Simulation summary

At the r²SCAN level, SrVS3 (Cmc21) shows an atomic volume of 23.2 Å^3/atom.

At the r²SCAN level, reidite (zirconium(IV) silicate) (I41/a) shows an atomic volume of 9.9 Å^3/atom. When it is measured, the volume is 9.81 Å³/atom (diffraction).

At the HSE level, Sr3Al3TaSi2O14 (P321) shows an atomic volume of 12.8 Å^3/atom.

According to r2SCAN+rVV10, CsPbPS4 (Pnma) has an atomic volume of 27.6 Å^3/atom. Experiment gives CsPbPS4 (Pnma) a volume of 28.09 Å³/atom (293 K, diffraction).

At the r2SCAN+U level, Al3VO6 (R3) shows an atomic volume of 8.9 Å^3/atom.

At the HSEsol level, CdSnGeAsP (P1) shows an atomic volume of 23.3 Å^3/atom.

At the GGA-PBEsol level, Y3AuAl3 (C2/m) shows an atomic volume of 22.8 Å^3/atom.

At the r²SCAN level, SrMg2O3 (Cmc21) (NSP calculation) shows an atomic volume of 14.2 Å^3/atom.

At the r²SCAN level, strontium cyanate (Cc) shows an atomic volume of 12.2 Å^3/atom.

According to HSE, monoclinic gallium sesquioxide has an atomic volume of 10.5 Å^3/atom. In experiments on it, the volume is 10.44 Å³/atom (273 K, diffraction).

According to r2SCAN+U, LiV(HAsO4)(AsO4) (Pc) has an atomic volume of 11.3 Å^3/atom.

At the r²SCAN level, Ag2CdO4 (I41/amd) shows an atomic volume of 14.4 Å^3/atom.

According to r2SCAN+rVV10, SrO3 (Aea2) has an atomic volume of 14.0 Å^3/atom.

At the r2SCAN+rVV10 level, LiRhAl3 (Cmcm) shows an atomic volume of 13.8 Å^3/atom.

At the r2SCAN+rVV10 level, In2C4As2N2H16Se7 (C2/c) shows an atomic volume of 15.1 Å^3/atom.

According to r²SCAN, MgSnF6 (R-3) (no spin) has an atomic volume of 13.3 Å^3/atom.

At the r2SCAN+rVV10 level, Sr2CaSb2 (Ibam) shows an atomic volume of 37.7 Å^3/atom.

At the r²SCAN level, SrMg2N2 (P-3m1) shows an atomic volume of 14.3 Å^3/atom.

At the r2SCAN+U level, Zn2Pt3O8 (C2/m) shows an atomic volume of 11.6 Å^3/atom.

According to r2SCAN+rVV10, NaRhBi (Pnma) has an atomic volume of 21.9 Å^3/atom.

At the HSE06+D3 level, Sb2SeS2 (Pnma) shows an atomic volume of 26.2 Å^3/atom.

According to r2SCAN+rVV10, In2AlN3 (Cmc21) has an atomic volume of 13.5 Å^3/atom.

According to B3LYP, CrVO4-type indium orthophosphate has an atomic volume of 12.6 Å^3/atom. Experiment gives it a volume of 11.75 Å³/atom (diffraction).

At the HSE level, CuHg2GaS4 (Cm) shows an atomic volume of 23.2 Å^3/atom.

At the r²SCAN level, Na2ZnSn3 (Cm) shows an atomic volume of 26.1 Å^3/atom.

At the r²SCAN level, Ca3Au (Pnma) shows an atomic volume of 32.9 Å^3/atom. In the lab, Ca3Au (Pnma) shows a volume of 33.03 Å³/atom (diffraction).

According to r2SCANh, forsterite (Mg2SiO4) (Pnma) has an atomic volume of 10.2 Å^3/atom. In experiments on it, the volume is 10.33 Å³/atom (298 K, diffraction).

At the r²SCAN level, ScAlCO (R-3m) shows an atomic volume of 11.6 Å^3/atom. As measured, ScAlCO (R-3m) has a volume of 11.55 Å³/atom (293 K, diffraction).

According to r²SCAN, tetragonal silver indium disulfide has an atomic volume of 24.6 Å^3/atom. In experiments on AgInS2 (I-42d), the volume is 24.16 Å³/atom (diffraction).

At the r²SCAN level, cuprous aluminum tetrabromide (P-42c) shows an atomic volume of 29.3 Å^3/atom. In the lab, CuAlBr4 (P-42c) shows a volume of 29.04 Å³/atom (293 K, diffraction).

At the r2SCAN+rVV10 level, HfTaFe4 (P-3m1) shows an atomic volume of 13.8 Å^3/atom.

At the HSE level, magnesium boronitride (P63cm) shows an atomic volume of 12.4 Å^3/atom. As measured, Mg3BN3 (P63/mmc) has a volume of 12.46 Å³/atom (diffraction).